Calculated properties

vdW-DF2 gives neutral Vac$_{Bi}$ (next to 3 Bi and 3 S) in ordered Bi$_2$Se$_{0.5}$S$_{0.5}$ [P-3m1, trigonal] (relative to the pure elements, supercell of 36 atoms) (remark: doubtful: it includes the strain energy of another functional's geometry) a ΔE$_f$ of -0.53 eV. LDA predicts that a SrInAl$_2$Sb(11-20) slab [P3m1, trigonal] (6.8 Å thick) has a work function φ of 3.85 eV. GGA-PBE predicts that a neutral Si vacancy in alpha-quartz SiO2 [P3121] (27-atom cell) has a total spin magnetic moment of the cell of 4.001 μ_B and a maximum spin magnetic moment on a single atom of 0.796 μ_B. HSE06 predicts that a 2D sheet of scandium sesquitelluride has a VBM depth below vacuum of 5.59 eV. r²SCAN predicts that an AgAu(101) slab [P4/mmm, tetragonal] (11.7 Å thick) (remark: doubtful: it includes the strain energy of another functional's geometry) has an E$_{surf}$ of 0.91 J m⁻². r²SCAN predicts that epsilon-Fe2N-type tungsten hemicarbide has an electronic density of states near the Fermi level (within about 0.4 eV) of 0.535 states/eV per atom. GGA-PBEsol predicts that a CV$_2$(010) slab [Pbcn, orthorhombic] (5.7 Å thick) has an electronic density of states near the Fermi level (within about 0.2 eV) of 1.032 states/eV per atom. r²SCAN gives α-strontium disilicide a cell parameter a of 6.543 Å. In the lab, it shows a = 6.535 Å (diffraction). LDA predicts that a germanium(II) telluride(001) slab [Pnma, orthorhombic] (4.3 Å thick) has a conduction band minimum below the vacuum level of 4.01 eV. When GeTe (R3m) is measured, the electron affinity is 4.2 eV (2e+20 carriers per cm³, from Al-Al2O3-GeTe junction, tunnelling). PET-OMat-S (machine-learned potential) predicts that InGaNAs [P3m1, trigonal] has an elastic modulus C$_{44}$ of 27.12 GPa. GGA-PBE gives a wurtzite cadmium monoxide(10-10) slab [P6$_3$mc, hexagonal] (15.5 Å thick) a computed band gap of 0.22 eV. As measured, bulk CdO (Fm-3m) has an optical gap of 2.5 eV. GGA-PBE gives an ordered MgS$_{0.5}$Se$_{0.5}$(11-20) slab [P3m1, trigonal] (10.4 Å thick) a VBM depth below vacuum of 6.29 eV. MACE-MPA-0 (machine-learned potential) predicts that ordered Sn$_{0.125}$Si$_{0.875}$C [Pm, monoclinic] has a bulk modulus B of 201 GPa. LAK gives a MgHg$_2$S$_3$(11-20) slab [P3m1, trigonal] (6.2 Å thick) a computed band gap of 1.87 eV. GGA-PBEsol predicts that PtPdGeSi [Pmn21] has a formation enthalpy of -0.61 eV/atom. r²SCAN predicts that the (110) surface of CoCu2Ti [P4mm] (4.3 Å film) has an electronic density of states near the Fermi level (within about 0.2 eV) of 0.600 states/eV per atom.